Calculated properties

Crystal & Symmetry & System & Functional & Result & experimental value \\
\hline
MgP$_{2}$ & P4$_{3}$2$_{1}$2 & Ca-on-Mg substitution, 1 in 16 & r2SCAN+rVV10 & calculated width of the largest electronic gap close to E$_{F}$ 1.532 eV; calculated gap between the highest occupied and lowest unoccupied levels 1.532 eV & - \\
TiZr$_{2}$GeO$_{8}$ & P2 & - & DD-r2SCANH & calculated width of the largest electronic gap close to E$_{F}$ 5.540 eV; calculated gap between the highest occupied and lowest unoccupied levels 5.540 eV & - \\
cubic TiS$_{2}$ & - & - & HSE06 & calculated width of the largest electronic gap close to E$_{F}$ 0.251 eV; calculated gap between the highest occupied and lowest unoccupied levels 0.251 eV & TiS2 (1T, P-3m1): band gap = 0.17 eV \\
VCaNaO$_{4}$ & Cmcm & Nb-on-vanadium substitution, 1 in 4 & r2SCAN & calculated width of the largest electronic gap close to E$_{F}$ 4.111 eV; calculated gap between the highest occupied and lowest unoccupied levels 4.111 eV & - \\
scheelite-type VScO$_{4}$ & I4$_{1}$/a & Ga-on-vanadium substitution, 1 in 8 & HSE06 & calculated width of the largest electronic gap close to E$_{F}$ 2.821 eV; calculated gap between the highest occupied and lowest unoccupied levels 0.000 eV; total spin moment per cell 2 Bohr magnetons; max. atomic spin moment m$_{s}$ 0.372 Bohr magnetons & undoped VScO4 (I41/amd): optical gap = 3.49 eV (77 K, lowest band of the luminescence excitation spectrum) \\
FeSi2 & Cmce & Os substituting for Fe (site 2 of 2), 1 in 8 & PBEsol & calculated width of the largest electronic gap close to E$_{F}$ 0.638 eV; calculated gap between the highest occupied and lowest unoccupied levels 0.638 eV & undoped FeSi2 (β, Cmce): band gap = 0.86 eV (quasidirect) \\
SnZnAg$_{2}$S$_{2}$Te$_{2}$ & Fmm2 & - & HSE06 & calculated width of the largest electronic gap close to E$_{F}$ 0.321 eV; calculated gap between the highest occupied and lowest unoccupied levels 0.321 eV & - \\
PbBiO2F & P21/m & Li substituting for Pb, 1 in 6 & HSE06 & calculated width of the largest electronic gap close to E$_{F}$ 3.231 eV; calculated gap between the highest occupied and lowest unoccupied levels 0.000 eV & - \\